Compound	Symmetry	observed	Theory	Remark	Result
xenon	Fmmm, no. 69	Xe (solid, Fm-3m): density 3.77 g/cm³ (solidified gas)	HSE06+D3	-	ρ 2.760 g/cm3; average nearest-neighbour interatomic distance 4.526 Å; cell parameter a 4.707 Å; unit cell dimension b 7.907 Å; lattice constant c 16.98 Å; smallest separation between any xenon atom and another atom 4.526 Å
cobalt(II) sulfide	P42/mmc, no. 131	CoS (P63/mmc): density 5.95 g/cm³	r2SCAN	-	ρ 5.132 g/cm3; average nearest-neighbour interatomic distance 2.177 Å; cell parameter a 3.106 Å; lattice constant c 6.105 Å; S-site bond length averaged over the 4 nearest neighbours 2.177 Å
Sr2GeO2S2	C2/m	-	r2SCAN	-	ρ 4.412 g/cm3; average nearest-neighbour interatomic distance 2.197 Å; cell parameter a 11.52 Å; unit cell dimension b 3.757 Å; lattice constant c 6.926 Å; lattice parameter β (conventional cell) 120.2 degrees
Pt4Ti3	I4/mmm, no. 139	-	r2SCAN	-	ρ 13.73 g/cm3; average nearest-neighbour interatomic distance 2.634 Å; cell parameter a 3.350 Å; Pt-site bond distance averaged over the first neighbor shell 2.874 Å
C6H5IN2	P-1	-	r2SCAN+D3(BJ)	-	ρ 2.079 g/cm3; average nearest-neighbour interatomic distance 1.202 Å; cell parameter a 6.076 Å; unit cell dimension b 7.424 Å; lattice constant c 9.189 Å; I-site bond distance averaged over the first neighbor shell 2.376 Å
zirconium nitride	P63/mmc, no. 194	ZrN (NaCl type, Fm-3m): density 7.349 g/cm³ (X-ray density)	r2SCAN	-	ρ 7.110 g/cm3; average nearest-neighbour interatomic distance 2.285 Å; cell parameter a 3.216 Å; lattice constant c 10.98 Å; Zr-site bond length averaged over the 6 nearest neighbours 2.310 Å
H8Ni3P2O12	P21/c, no. 14	-	HSE06	-	ρ 3.477 g/cm3; average nearest-neighbour interatomic distance 1.333 Å; cell parameter a 8.959 Å; unit cell dimension b 4.568 Å; lattice constant c 10.46 Å; lattice parameter β (conventional cell) 102.0 degrees
W6IrRh	Pm-3	-	r2SCAN	-	ρ 18.75 g/cm3; average nearest-neighbour interatomic distance 2.564 Å; cell parameter a 4.984 Å; W-site bond length averaged over the 14 nearest neighbours 2.896 Å
MnPbNa2P2O8	P-3m1, no. 164	-	HSE06	-	ρ 4.769 g/cm3; average nearest-neighbour interatomic distance 1.757 Å; cell parameter a 5.387 Å; lattice constant c 6.901 Å; Pb-site bond length averaged over the 6 nearest neighbours 2.680 Å
Ni2CeSi2	I4/mmm, no. 139	a = 4.036, c = 9.576 Å (polycrystal, Guinier powder X-ray diffraction)	PBEsol	-	ρ 6.940 g/cm3; average nearest-neighbour interatomic distance 2.456 Å; cell parameter a 3.991 Å; lattice constant c 9.422 Å; Ni-site bond length averaged over the 4 nearest neighbours 2.303 Å
Ti3IrN	Pm-3m	-	PBEsol	-	ρ 8.805 g/cm3; average nearest-neighbour interatomic distance 2.188 Å; cell parameter a 4.041 Å; Ti-site bond length averaged over the 2 nearest neighbours 2.020 Å
PbInPt	P4/nmm, no. 129	-	r2SCAN	-	ρ 12.02 g/cm3; average nearest-neighbour interatomic distance 2.829 Å; cell parameter a 4.661 Å; lattice constant c 6.577 Å; Pb-site bond length averaged over the 4 nearest neighbours 2.930 Å
La2FeRhO6	R-3	-	r2SCAN	-	ρ 7.239 g/cm3; average nearest-neighbour interatomic distance 2.078 Å; cell parameter a 5.647 Å; lattice constant c 13.27 Å; Rh-site bond length averaged over the 6 nearest neighbours 2.039 Å
Co5Mo	Cmmm, no. 65	-	r2SCAN	-	ρ 9.524 g/cm3; average nearest-neighbour interatomic distance 2.466 Å; cell parameter a 3.522 Å; unit cell dimension b 10.95 Å; lattice constant c 3.534 Å; Co-site bond length averaged over the 12 nearest neighbours 2.518 Å
ScBiCl6	R-3, no. 148	-	HSE06	-	ρ 3.541 g/cm3; average nearest-neighbour interatomic distance 2.528 Å; cell parameter a 6.519 Å; lattice constant c 17.84 Å; Sc-site bond length averaged over the 6 nearest neighbours 2.500 Å
Cu6Pt	R-3, no. 148	-	r2SCAN	-	ρ 11.31 g/cm3; average nearest-neighbour interatomic distance 2.539 Å; cell parameter a 6.808 Å; lattice constant c 6.324 Å; Pt-site bond length averaged over the 12 nearest neighbours 2.592 Å
BiSn3Ni4	Cm, no. 8	-	PBEsol	-	ρ 9.646 g/cm3; average nearest-neighbour interatomic distance 2.546 Å; cell parameter a 7.923 Å; unit cell dimension b 10.08 Å; lattice constant c 3.976 Å; lattice parameter β (conventional cell) 119.9 degrees
VMo3S8	Imm2, no. 44	-	r2SCAN+rVV10	-	ρ 4.630 g/cm3; average nearest-neighbour interatomic distance 2.380 Å; cell parameter a 3.175 Å; unit cell dimension b 24.42 Å; lattice constant c 5.507 Å; S-site bond length averaged over the 3 nearest neighbours 2.387 Å
Sc2GeI2	R-3m, no. 166	-	r2SCAN+D3(BJ)	-	ρ 4.901 g/cm3; average nearest-neighbour interatomic distance 2.830 Å; cell parameter a 3.995 Å; lattice constant c 30.61 Å; I-site bond length averaged over the 3 nearest neighbours 2.987 Å
ErSeBr	Pmmn	-	rVV10	not the ground state	ρ 5.894 g/cm3; average nearest-neighbour interatomic distance 2.827 Å; unit cell dimension b 5.658 Å; Br-site bond length averaged over the 2 nearest neighbours 2.816 Å
AlC4O2F2	P-1, no. 2	-	PBEsol	-	ρ 1.955 g/cm3; average nearest-neighbour interatomic distance 1.379 Å; cell parameter a 4.251 Å; unit cell dimension b 6.253 Å; lattice constant c 9.808 Å; Al-site bond length averaged over the 10 nearest neighbours 2.879 Å
Hg2BeTe2Se	Cm, no. 8	-	PBEsol	-	ρ 7.291 g/cm3; average nearest-neighbour interatomic distance 2.537 Å; cell parameter a 22.61 Å; unit cell dimension b 4.290 Å; lattice constant c 7.386 Å; lattice parameter β (conventional cell) 108.9 degrees
Co2Fe5Mn	Pmmm, no. 47	-	r2SCAN	-	ρ 8.004 g/cm3; average nearest-neighbour interatomic distance 2.453 Å; cell parameter a 4.020 Å; unit cell dimension b 4.094 Å; lattice constant c 5.698 Å; Co-site bond length averaged over the 14 nearest neighbours 2.643 Å
Ru8Pt	I4/mmm, no. 139	-	r2SCAN	-	ρ 13.44 g/cm3; average nearest-neighbour interatomic distance 2.643 Å; cell parameter a 8.073 Å; lattice constant c 3.805 Å; Ru-site bond length averaged over the 12 nearest neighbours 2.688 Å
Pb2HfZrO6	P4/mmm	-	r2SCAN	-	ρ 9.128 g/cm3; average nearest-neighbour interatomic distance 2.234 Å; cell parameter a 4.140 Å; lattice constant c 8.282 Å; Zr-site bond length averaged over the 6 nearest neighbours 2.076 Å
AlGa4In2P7	R3m, no. 160	-	r2SCAN	-	ρ 4.091 g/cm3; average nearest-neighbour interatomic distance 2.382 Å; cell parameter a 3.947 Å; lattice constant c 67.90 Å; P-site bond length averaged over the 4 nearest neighbours 2.421 Å
ZnW2C	R-3m, no. 166	-	r2SCAN	-	ρ 14.22 g/cm3; average nearest-neighbour interatomic distance 2.299 Å; cell parameter a 2.901 Å; lattice constant c 21.40 Å; W-site bond length averaged over the 3 nearest neighbours 2.130 Å
Mo3Si5Ge	C2, no. 5	-	r2SCAN	-	ρ 6.805 g/cm3; average nearest-neighbour interatomic distance 2.555 Å; cell parameter a 4.624 Å; unit cell dimension b 7.997 Å; lattice constant c 6.611 Å; lattice parameter β (conventional cell) 90.25 degrees
Mo3ZrSe6Te2	P3m1, no. 156	-	r2SCAN+rVV10	-	ρ 6.715 g/cm3; average nearest-neighbour interatomic distance 2.613 Å; cell parameter a 3.507 Å; lattice constant c 25.73 Å; Mo-site bond length averaged over the 6 nearest neighbours 2.626 Å
Hg3MgS2Se2	R3m, no. 160	-	PBEsol	-	ρ 6.649 g/cm3; average nearest-neighbour interatomic distance 2.565 Å; cell parameter a 4.219 Å; Hg-site bond length averaged over the 4 nearest neighbours 2.603 Å
ZrFeC2	P4/nmm	-	PBEsol	-	ρ 7.108 g/cm3; average nearest-neighbour interatomic distance 1.780 Å; cell parameter a 3.354 Å; lattice constant c 7.107 Å; Zr-site bond length averaged over the 5 nearest neighbours 2.340 Å
Li3LaAg4	R-3m	-	r2SCAN	-	ρ 6.275 g/cm3; average nearest-neighbour interatomic distance 2.715 Å; cell parameter a 4.540 Å; lattice constant c 26.30 Å; Li-site bond length averaged over the 8 nearest neighbours 2.778 Å